DFT results

DFT-PBEsol gives Mg3Y4Ag [P4/mmm] a density of states N(E) averaged over approximately EF ± 0.2 eV of 1.052 states/eV per atom.
hybrid DFT (HSE06) predicts that NbRuGe [P-6m2] has a density of states N(E) averaged over approximately EF ± 0.2 eV of 0.365 states/eV per atom, a ⟨vF⟩ of 7.457 10⁵ m/s, a modulus of rigidity (Hill average) of 98.48 GPa, a Young's modulus (Voigt–Reuss–Hill average) of 259.3 GPa, a stiffness matrix element C11 of 429.7 GPa and a stiffness matrix element C12 of 238.2 GPa.
MGGAC predicts that LaFe2Sn [P63/mmc] has a density of states N(E) averaged over approximately EF ± 0.2 eV of 0.630 states/eV per atom, a spin polarisation near the Fermi level of -40.27 % and a highest spin magnetic moment among all atomic sites of 2.554 μB.
DFT (LDA) predicts that W3Pd2 [I4/mmm] (+3% equibiaxial strain in (110)) has a density of states N(E) averaged over approximately EF ± 0.2 eV of 0.778 states/eV per atom.
DFT (LDA) gives Nb2TiMo [P4/mmm] (+1% uniaxial strain along [001], other dimensions held) a density of states N(E) averaged over approximately EF ± 0.2 eV of 1.385 states/eV per atom and a ⟨vF⟩ of 3.822 10⁵ m/s.
AM05 gives BaAu2AlSn [P4/nmm] (at 1 GPa) a density of states N(E) averaged over approximately EF ± 0.2 eV of 0.560 states/eV per atom.
DFT (LDA) gives KCu4Bi3 [P4/mmm] a density of states N(E) averaged over approximately EF ± 0.2 eV of 0.267 states/eV per atom.
DFT (r2SCAN) gives HfTaW2C4 [C2/m] (+1.6% equibiaxial strain in (001)) a density of states N(E) averaged over approximately EF ± 0.2 eV of 0.220 states/eV per atom, an elastic strain energy of 12.29 meV per atom and an average of the two in-plane principal stresses (tension taken as positive) of 11.03 GPa.
OFR2 predicts that CdSnBi2 [Pmmn] has a density of states N(E) averaged over approximately EF ± 0.2 eV of 0.489 states/eV per atom.
WC gives Pt3In [I4/mmm] (+0.8% uniaxial strain along [110]) a density of states N(E) averaged over approximately EF ± 0.2 eV of 0.902 states/eV per atom and a ⟨vF⟩ of 3.302 10⁵ m/s.
OFR2 predicts that B19 TiAu [Pmma] (at 10 GPa) has a density of states N(E) averaged over approximately EF ± 0.2 eV of 0.625 states/eV per atom, a ⟨vF⟩ of 3.845 10⁵ m/s, a spin polarisation near the Fermi level of 39.00 % and a highest spin magnetic moment among all atomic sites of 0.775 μB. When TiAu (orthorhombic Pmma) at ambient pressure is measured, the ordered moment is 0.15 μB (for Ti, neutron diffraction).
DFT-PBEsol predicts that Mn3Fe2Co2 [R3m] (+0.5% equibiaxial strain in (0001)) has a density of states N(E) averaged over approximately EF ± 0.2 eV of 1.497 states/eV per atom, an elastic strain energy of 1.093 meV per atom and an average of the two in-plane principal stresses (tension taken as positive) of 3.454 GPa.
rVV10 predicts that SnZrSe2Te2 [C2/m] has a density of states N(E) averaged over approximately EF ± 0.2 eV of 0.471 states/eV per atom.
DFT (LDA) gives Re6CoNi [P-6m2] (on the lattice of Cu6CoNi) a density of states N(E) averaged over approximately EF ± 0.2 eV of 0.701 states/eV per atom.
SCAN predicts that Ca2MgNi4Al3 [P-4m2] (-0.8% [001] uniaxial strain) (remark: doubtful) has a density of states N(E) averaged over approximately EF ± 0.2 eV of 0.538 states/eV per atom.
r²SCAN+rVV10 gives RuNb3 [P21/m] a density of states N(E) averaged over approximately EF ± 0.2 eV of 0.619 states/eV per atom.
mBEEF gives Fe2PtAgNi4 [P4/mmm] a density of states N(E) averaged over approximately EF ± 0.2 eV of 0.545 states/eV per atom, a spin polarisation near the Fermi level of -52.10 % and a highest spin magnetic moment among all atomic sites of 3.269 μB.
DFT-PBEsol gives Ti2RuC [P63/mmc] a density of states N(E) averaged over approximately EF ± 0.2 eV of 0.700 states/eV per atom, a modulus of rigidity (Hill average) of 76.92 GPa, a Young's modulus (Voigt–Reuss–Hill average) of 206.8 GPa, a stiffness matrix element C11 of 383.6 GPa, a stiffness matrix element C12 of 133.6 GPa and a stiffness matrix element C13 of 136.5 GPa.
optB88-vdW gives NiAg5 [Cmmm] a density of states N(E) averaged over approximately EF ± 0.2 eV of 0.371 states/eV per atom.
optPBE-vdW predicts that Ti2W7 [P-3m1] has a density of states N(E) averaged over approximately EF ± 0.2 eV of 0.765 states/eV per atom.
DFT-PBEsol gives ThBi [R-3m] (+1% uniaxial strain along [0001]) a density of states N(E) averaged over approximately EF ± 0.2 eV of 1.032 states/eV per atom, a ⟨vF⟩ of 5.672 10⁵ m/s and a uniaxial stress (+ tensile, − compressive) of 0.703 GPa.
DFT (r2SCAN) gives Au2InSn4 [R-3m] (remark: doubtful) a density of states N(E) averaged over approximately EF ± 0.2 eV of 0.395 states/eV per atom.
DFT (r2SCAN) predicts that W4Fe [I4/m] has a density of states N(E) averaged over approximately EF ± 0.2 eV of 0.538 states/eV per atom, a spin polarisation near the Fermi level of 25.17 % and a highest spin magnetic moment among all atomic sites of 2.539 μB.
HSE12s gives Fe7Pt [I4/mmm] a density of states N(E) averaged over approximately EF ± 0.2 eV of 0.327 states/eV per atom, a spin polarisation near the Fermi level of -30.38 % and a highest spin magnetic moment among all atomic sites of 3.366 μB.